Simulation summary

1. GaAl2PAs2 [P3m1], -1% biaxial strain in the (0001) plane: GW (G₀W₀@PBE) calculated smallest direct gap 2.404 eV
2. Ge2SSe [#11], +3.6% (001) biaxial strain: LDA hole mass (harmonic mean over directions) 0.407 m_e, energy relative to the unstrained cell 16.00 meV/atom, mean in-plane stress, positive in tension 3.124 GPa
3. γ-iron: GGA-PBE (remark: not the ground state) volume 10.6 Å³/atom; vs observed: volume = 11.58 Å³/atom (diffraction)
4. Sn5C4Ge [#160], -0.75% (0001) biaxial strain: rev-vdW-DF2 lattice constant a 3.643 Å, lattice constant c 47.64 Å, density 6.499 g/cm³, mean distance to the nearest neighbour 2.246 Å, shortest distance from Ge to its first shell of neighbours 2.587 Å, longest distance from Ge to its first shell of neighbours 2.699 Å
5. InGa2AlAs4 [Cm], -0.75% uniaxial strain along [001]: LDA longest distance from As to its first shell of neighbours 2.600 Å, mean transverse strain 0.197 %
6. NaLaTi2O6 [Pmm2], at 7.5 GPa: GGA-PBE (remark: doubtful) mean electron mass 0.56 m_e
7. PdN6H12O4 [#12]: rev-vdW-DF2 density of states within about 0.4 eV of the Fermi level 0.249 states/eV per atom
8. YH2F [#123], pressurized to 1.5 GPa: vdW-DF-C09 volume 18.7 Å³/atom
9. La2Au4HgGe [#166]: PBEsol+D3(BJ) density of states within about 0.2 eV of the Fermi level 0.441 states/eV per atom
10. CdHg2ZnS4 [Cm], +1.5% shear strain between [010] and [100]: GGA-PBE mean distance to the nearest neighbour 2.468 Å, shortest distance from S to its first shell of neighbours 2.357 Å, longest distance from S to its first shell of neighbours 2.617 Å
11. CaCdO2 [P4/mmm], +3.6% biaxial strain in the (001) plane, other dimensions held: GGA-PBE energy relative to the unstrained cell 25.39 meV/atom, mean in-plane stress, positive in tension 7.473 GPa
12. CdZnTe2 [P3m1], -0.8% biaxial strain in the (0001) plane: GGA-PBE strain normal to the (0001) plane 0.494 %
13. Ti5V2C2N5 [#160]: PET-OMAD-S (machine-learned potential) bulk modulus 275 GPa
14. HfZrSiGeTe8, 2D sheet, uniaxial strain ε_xx = +2%, x ∥ shortest lattice vector: optB88-vdW mean electron mass 0.35 m_e
15. TiMo2Co2Si3 [#63], pressurized to 4 GPa: GGA-PBE density of states within about 0.4 eV of the Fermi level 0.510 states/eV per atom
16. TaVN2 [#25]: PET-OMAD-S (machine-learned potential) energy of formation -1.33 eV/atom
17. Ba5SnO6, sheet, on the lattice of Pb5SnO6: r²SCAN (remark: doubtful) electron affinity 1.00 eV
18. ZrSnS4 [#164]: rev-vdW-DF2 energy of formation -1.13 eV/atom
19. Ag2GeO2 [C2/c], +2% uniaxial strain along [001]: MACE-MPA-0 (machine-learned potential) volume 16.6 Å³/atom
20. Cs2ZnBr4 (cesium tetrabromozincate) [#62], ε = +1.5% along [010], all other strain components zero: r²SCAN hole mass (harmonic mean over directions) 1.197 m_e
21. BaMgFeH6 [#216]: GGA-PBEsol mean electron mass 1.00 m_e
22. SrFe3Ge4O12 [C2]: PBE+U volume 12.9 Å³/atom
23. Pb2BiNbO6 [Amm2]: optB86b-vdW calculated band gap 1.75 eV
24. NaVS2 [C2/m], +4.5% biaxial strain in the (001) plane: GGA-PBE net moment 0.00 μB/atom
25. Hf5TaN6 [#38], +1.6% (001) biaxial strain: GGA-PBE calculated band gap 0.00 eV
26. SnSi3O8 [#160]: revPBE mean electron mass 1.20 m_e
27. monoclinic HfO2 [P21/c]: PET-MAD-S 1.6 (machine-learned potential) volume 11.6 Å³/atom; vs observed: volume = 11.53 Å³/atom (diffraction)
28. Mo2NbN3 [#174], +0.75% uniaxial strain parallel to [0001]: GGA-PBEsol calculated band gap 0.00 eV
29. Zr3TiN2 [#6], +2.4% (010) biaxial strain: GGA-PBEsol longest distance from Ti to its first shell of neighbours 2.168 Å, strain normal to the (010) plane -1.226 %
30. SrTiO3 (strontium titanate) [#194]: rigid-ion Morse (force field) volume 12.6 Å³/atom; vs observed: SrTiO3 (Pm-3m): volume = 11.85 Å³/atom (diffraction)
31. PdAuAl4 [#166], pressurized to 7.5 GPa: SCAN calculated band gap 0.00 eV
32. cubic sodium niobate: HSE06@PBE calculated smallest direct gap 4.253 eV; vs observed: NaNbO3 (Pbcm): smallest direct gap = 4.45 eV (295 K, spectroscopic ellipsometry)